Simulation summary

Boltzmann equation in r2SCAN+rVV10 gives Cu2CdGeTe3Se (Cm) a fractional contribution of intermode tunnelling to κ$_{ph}$ at T = 300 K from the phonon Boltzmann equation in r2SCAN of 2.00 %, a κ$_{ph}$ anisotropy ratio (max/min, 300 K, r2SCAN-BTE) of 1.22, a κ$_{lat}$ along the lowest-conductivity axis (T = 300 K, BTE, r²SCAN) of 3.71 W/mK, a mean ratio of phonon line width to phonon frequency at 300 K (DFT-BTE, r2SCAN) of 2.20 % and an average κ$_{lat}$ (r2SCAN+vdW, 300 K) of 4.16 W/mK.
Boltzmann equation in r2SCAN+rVV10 gives Bi2SnTe4 (R-3m) a fractional contribution of intermode tunnelling to κ$_{ph}$ at T = 300 K from the phonon Boltzmann equation in r2SCAN of 13.21 %, a κ$_{ph}$ anisotropy ratio (max/min, 300 K, r2SCAN-BTE) of 2.44, a κ$_{lat}$ along the lowest-conductivity axis (T = 300 K, BTE, r²SCAN) of 0.59 W/mK, a mean ratio of phonon line width to phonon frequency at 300 K (DFT-BTE, r2SCAN) of 3.03 % and a r2SCAN BTE lattice thermal conductivity at 300 K, averaged over x, y and z of 1.16 W/mK.
Boltzmann equation in r2SCAN gives MgAs2O6 (P-31m) a fractional contribution of intermode tunnelling to κ$_{ph}$ at T = 300 K from the phonon Boltzmann equation in r2SCAN of 1.45 %, a κ$_{ph}$ anisotropy ratio (max/min, 300 K, r2SCAN-BTE) of 2.65, a κ$_{lat}$ along the lowest-conductivity axis (T = 300 K, BTE, r²SCAN) of 9.37 W/mK, a mean ratio of phonon line width to phonon frequency at 300 K (DFT-BTE, r2SCAN) of 0.90 % and an average lattice thermal conductivity at 300 K (r2SCAN) of 19.7 W/mK.
Boltzmann equation in r2SCAN predicts that orthorhombic HfO$_4$Sr$_2$ (#55) has a fractional contribution of intermode tunnelling to κ$_{ph}$ at T = 300 K from the phonon Boltzmann equation in r2SCAN of 5.01 %, a κ$_{ph}$ anisotropy ratio (max/min, 300 K, r2SCAN-BTE) of 2.01, a lattice thermal conductivity along the least conductive direction at 300 K (r2SCAN) of 5.22 W/mK, a mean ratio of phonon line width to phonon frequency at 300 K (DFT-BTE, r2SCAN) of 2.69 % and a r2SCAN BTE lattice thermal conductivity at 300 K, averaged over x, y and z of 7.05 W/mK.
Boltzmann equation in r2SCAN predicts that rhombohedral O$_{16}$Sr$_2$Zr$_7$ (#148) has a fractional contribution of intermode tunnelling to κ$_{ph}$ at T = 300 K from the phonon Boltzmann equation in r2SCAN of 11.93 %, a κ$_{ph}$ anisotropy ratio (max/min, 300 K, r2SCAN-BTE) of 1.18, a κ$_{lat}$ along the lowest-conductivity axis (T = 300 K, BTE, r²SCAN) of 5.67 W/mK, a mean relative phonon linewidth at 300 K (r2SCAN) of 2.3 % and a r2SCAN BTE lattice thermal conductivity at 300 K, averaged over x, y and z of 6.02 W/mK.
Boltzmann equation in r2SCAN predicts that LiInSiO4 (Pnma) has a fractional contribution of intermode tunnelling to κ$_{ph}$ at T = 300 K from the phonon Boltzmann equation in r2SCAN of 10.53 %, a κ$_{ph}$ anisotropy ratio (max/min, 300 K, r2SCAN-BTE) of 1.34, a lattice thermal conductivity along the least conductive direction at 300 K (r2SCAN) of 3.31 W/mK, a mean ratio of phonon line width to phonon frequency at 300 K (DFT-BTE, r2SCAN) of 4.37 % and a r2SCAN BTE lattice thermal conductivity at 300 K, averaged over x, y and z of 3.91 W/mK.
Boltzmann equation in r2SCAN predicts that orthorhombic NaO$_{21}$Ra$_3$Ta$_3$Ti$_5$ (#36) has a fractional contribution of intermode tunnelling to κ$_{ph}$ at T = 300 K from the phonon Boltzmann equation in r2SCAN of 60.19 % and a mean ratio of phonon line width to phonon frequency at 300 K (DFT-BTE, r2SCAN) of 6.38 %.
Boltzmann equation in r2SCAN predicts that tetragonal CaGa$_2$GeN$_4$ (#121) has a fractional contribution of intermode tunnelling to κ$_{ph}$ at T = 300 K from the phonon Boltzmann equation in r2SCAN of 0.76 %, a κ$_{ph}$ anisotropy ratio (max/min, 300 K, r2SCAN-BTE) of 1.19, a κ$_{lat}$ along the lowest-conductivity axis (T = 300 K, BTE, r²SCAN) of 23.12 W/mK, a mean ratio of phonon line width to phonon frequency at 300 K (DFT-BTE, r2SCAN) of 0.87 % and an average lattice thermal conductivity at 300 K (r2SCAN) of 26.1 W/mK.
Boltzmann equation in r2SCAN gives antifluorite GeMg$_2$ (#225) a fractional contribution of intermode tunnelling to κ$_{ph}$ at T = 300 K from the phonon Boltzmann equation in r2SCAN of 2.10 %, a κ$_{ph}$ anisotropy ratio (max/min, 300 K, r2SCAN-BTE) of 1.00, a κ$_{lat}$ along the lowest-conductivity axis (T = 300 K, BTE, r²SCAN) of 10.15 W/mK, a mean ratio of phonon line width to phonon frequency at 300 K (DFT-BTE, r2SCAN) of 1.13 %, a r2SCAN BTE lattice thermal conductivity at 300 K, averaged over x, y and z of 10.15 W/mK and a r2SCAN orientationally averaged lattice thermal conductivity κ$_{lat}$ for 20 nm grains at 300 K of 5.03 W/mK. When it is measured, the thermal conductivity is 0.1 W/(cm K), or 10 W/(m K) (298 K, modulated Angström method).
Boltzmann equation in r2SCAN predicts that jimboite (B$_2$Mn$_3$O$_6$) has a fractional contribution of intermode tunnelling to κ$_{ph}$ at T = 300 K from the phonon Boltzmann equation in r2SCAN of 12.89 % and a mean ratio of phonon line width to phonon frequency at 300 K (DFT-BTE, r2SCAN) of 3.29 %.
Boltzmann equation in r2SCAN predicts that monoclinic Mg$_3$Nb$_2$O$_8$ (#12) has a fractional contribution of intermode tunnelling to κ$_{ph}$ at T = 300 K from the phonon Boltzmann equation in r2SCAN of 4.16 %, a κ$_{ph}$ anisotropy ratio (max/min, 300 K, r2SCAN-BTE) of 1.21, a κ$_{lat}$ along the lowest-conductivity axis (T = 300 K, BTE, r²SCAN) of 9.57 W/mK, a mean ratio of phonon line width to phonon frequency at 300 K (DFT-BTE, r2SCAN) of 1.53 % and an average lattice thermal conductivity at 300 K (r2SCAN) of 10.7 W/mK.
Boltzmann equation in r2SCAN+rVV10 gives LaHBr2 (P63/mmc) a fractional contribution of intermode tunnelling to κ$_{ph}$ at T = 300 K from the phonon Boltzmann equation in r2SCAN of 0.69 %, a κ$_{ph}$ anisotropy ratio (max/min, 300 K, r2SCAN-BTE) of 7.29, a κ$_{lat}$ along the lowest-conductivity axis (T = 300 K, BTE, r²SCAN) of 1.22 W/mK, a mean ratio of phonon line width to phonon frequency at 300 K (DFT-BTE, r2SCAN) of 0.98 % and a r2SCAN BTE lattice thermal conductivity at 300 K, averaged over x, y and z of 6.34 W/mK.
Boltzmann equation in r2SCAN predicts that rhombohedral Al$_4$B$_6$O$_{15}$ (#146) has a fractional contribution of intermode tunnelling to κ$_{ph}$ at T = 300 K from the phonon Boltzmann equation in r2SCAN of 2.84 %, a ratio of the largest to the smallest principal lattice thermal conductivity at 300 K calculated with r2SCAN of 2.25, a lattice thermal conductivity along the least conductive direction at 300 K (r2SCAN) of 10.72 W/mK, a mean relative phonon linewidth at 300 K (r2SCAN) of 0.8 % and a r2SCAN BTE lattice thermal conductivity at 300 K, averaged over x, y and z of 15.20 W/mK.
Boltzmann equation in r2SCAN gives triclinic BrMoNdO$_4$ (#2) a fractional contribution of intermode tunnelling to κ$_{ph}$ at T = 300 K from the phonon Boltzmann equation in r2SCAN of 29.67 %, a κ$_{ph}$ anisotropy ratio (max/min, 300 K, r2SCAN-BTE) of 1.72, a κ$_{lat}$ along the lowest-conductivity axis (T = 300 K, BTE, r²SCAN) of 0.84 W/mK, a mean ratio of phonon line width to phonon frequency at 300 K (DFT-BTE, r2SCAN) of 4.44 % and an average lattice thermal conductivity at 300 K (r2SCAN) of 1.12 W/mK.
Boltzmann equation in r2SCAN gives CdZnS2 (P-4m2) a fractional contribution of intermode tunnelling to κ$_{ph}$ at T = 300 K from the phonon Boltzmann equation in r2SCAN of 0.43 %, a κ$_{ph}$ anisotropy ratio (max/min, 300 K, r2SCAN-BTE) of 1.09, a κ$_{lat}$ along the lowest-conductivity axis (T = 300 K, BTE, r²SCAN) of 13.31 W/mK, a mean ratio of phonon line width to phonon frequency at 300 K (DFT-BTE, r2SCAN) of 1.11 % and an average lattice thermal conductivity at 300 K (r2SCAN) of 14.1 W/mK.
Boltzmann equation in r2SCAN predicts that tetragonal ordered CuIn$_{0.5}$Ga$_{0.5}$Te$_2$ (#82) has a fractional contribution of intermode tunnelling to κ$_{ph}$ at T = 300 K from the phonon Boltzmann equation in r2SCAN of 1.00 %, a ratio of the largest to the smallest principal lattice thermal conductivity at 300 K calculated with r2SCAN of 1.03, a lattice thermal conductivity along the least conductive direction at 300 K (r2SCAN) of 7.64 W/mK, a mean relative phonon linewidth at 300 K (r2SCAN) of 1.2 % and a r2SCAN BTE lattice thermal conductivity at 300 K, averaged over x, y and z of 7.82 W/mK.
Boltzmann equation in r2SCAN+rVV10 gives monoclinic GaS$_4$Sb (#10) a fractional contribution of intermode tunnelling to κ$_{ph}$ at T = 300 K from the phonon Boltzmann equation in r2SCAN of 3.00 %, a κ$_{ph}$ anisotropy ratio (max/min, 300 K, r2SCAN-BTE) of 4.44, a κ$_{lat}$ along the lowest-conductivity axis (T = 300 K, BTE, r²SCAN) of 1.92 W/mK, a mean ratio of phonon line width to phonon frequency at 300 K (DFT-BTE, r2SCAN) of 3.00 % and a r2SCAN BTE lattice thermal conductivity at 300 K, averaged over x, y and z of 5.84 W/mK.
Boltzmann equation in r2SCAN gives orthorhombic O$_4$Sc$_2$Sr (#63) a fractional contribution of intermode tunnelling to κ$_{ph}$ at T = 300 K from the phonon Boltzmann equation in r2SCAN of 4.93 %, a κ$_{ph}$ anisotropy ratio (max/min, 300 K, r2SCAN-BTE) of 1.63, a κ$_{lat}$ along the lowest-conductivity axis (T = 300 K, BTE, r²SCAN) of 6.90 W/mK, a mean ratio of phonon line width to phonon frequency at 300 K (DFT-BTE, r2SCAN) of 1.94 % and an average lattice thermal conductivity at 300 K (r2SCAN) of 8.69 W/mK.
Boltzmann equation in r2SCAN gives rhombohedral ordered CdSe$_{0.2}$S$_{0.8}$ (#160) a fractional contribution of intermode tunnelling to κ$_{ph}$ at T = 300 K from the phonon Boltzmann equation in r2SCAN of 1.43 %, a κ$_{ph}$ anisotropy ratio (max/min, 300 K, r2SCAN-BTE) of 1.11, a κ$_{lat}$ along the lowest-conductivity axis (T = 300 K, BTE, r²SCAN) of 7.55 W/mK, a mean ratio of phonon line width to phonon frequency at 300 K (DFT-BTE, r2SCAN) of 1.31 % and a r2SCAN BTE lattice thermal conductivity at 300 K, averaged over x, y and z of 8.11 W/mK.
Boltzmann equation in r2SCAN predicts that orthorhombic Ga$_2$Ge$_2$Se$_5$ (#33) has a fractional contribution of intermode tunnelling to κ$_{ph}$ at T = 300 K from the phonon Boltzmann equation in r2SCAN of 6.43 %, a ratio of the largest to the smallest principal lattice thermal conductivity at 300 K calculated with r2SCAN of 1.68, a lattice thermal conductivity along the least conductive direction at 300 K (r2SCAN) of 1.53 W/mK, a mean relative phonon linewidth at 300 K (r2SCAN) of 1.1 % and a r2SCAN BTE lattice thermal conductivity at 300 K, averaged over x, y and z of 2.07 W/mK.
Boltzmann equation in r2SCAN gives tetragonal GdO$_4$V$_2$ (#141) a fractional contribution of intermode tunnelling to κ$_{ph}$ at T = 300 K from the phonon Boltzmann equation in r2SCAN of 5.36 % and a mean ratio of phonon line width to phonon frequency at 300 K (DFT-BTE, r2SCAN) of 1.45 %.
Boltzmann equation in r2SCAN+rVV10 gives Sr3CeS7 (Imm2) a fractional contribution of intermode tunnelling to κ$_{ph}$ at T = 300 K from the phonon Boltzmann equation in r2SCAN of 5.74 %, a κ$_{ph}$ anisotropy ratio (max/min, 300 K, r2SCAN-BTE) of 1.36, a κ$_{lat}$ along the lowest-conductivity axis (T = 300 K, BTE, r²SCAN) of 2.31 W/mK, a mean ratio of phonon line width to phonon frequency at 300 K (DFT-BTE, r2SCAN) of 1.94 % and a r2SCAN BTE lattice thermal conductivity at 300 K, averaged over x, y and z of 2.74 W/mK.
Boltzmann equation in r2SCAN+rVV10 gives wurtzite CdTe (P63mc) a fractional contribution of intermode tunnelling to κ$_{ph}$ at T = 300 K from the phonon Boltzmann equation in r2SCAN of 1.44 %, a κ$_L$,max/κ$_L$,min (r2SCAN+vdW, 300 K) of 1.06, a lowest directional κ$_L$ at 300 K (r2SCAN+vdW) of 3.86 W/mK, a mean relative phonon linewidth at 300 K (dispersion-corrected r2SCAN) of 3.0 % and a r2SCAN BTE lattice thermal conductivity at 300 K, averaged over x, y and z of 3.94 W/mK. When CdTe (F-43m) is measured, the thermal conductivity is 7.5 W/(m K) (300 K).
Boltzmann equation in r2SCAN+rVV10 gives tetragonal CsLiO$_2$Zn (#119) a fractional contribution of intermode tunnelling to κ$_{ph}$ at T = 300 K from the phonon Boltzmann equation in r2SCAN of 2.51 %, a κ$_{ph}$ anisotropy ratio (max/min, 300 K, r2SCAN-BTE) of 3.58, a κ$_{lat}$ along the lowest-conductivity axis (T = 300 K, BTE, r²SCAN) of 2.23 W/mK, a mean ratio of phonon line width to phonon frequency at 300 K (DFT-BTE, r2SCAN) of 2.70 %, a r2SCAN BTE lattice thermal conductivity at 300 K, averaged over x, y and z of 6.07 W/mK and an average κ$_{lat}$ (r2SCAN+vdW, 300 K, grain size 50 nm) of 4.3 W/mK.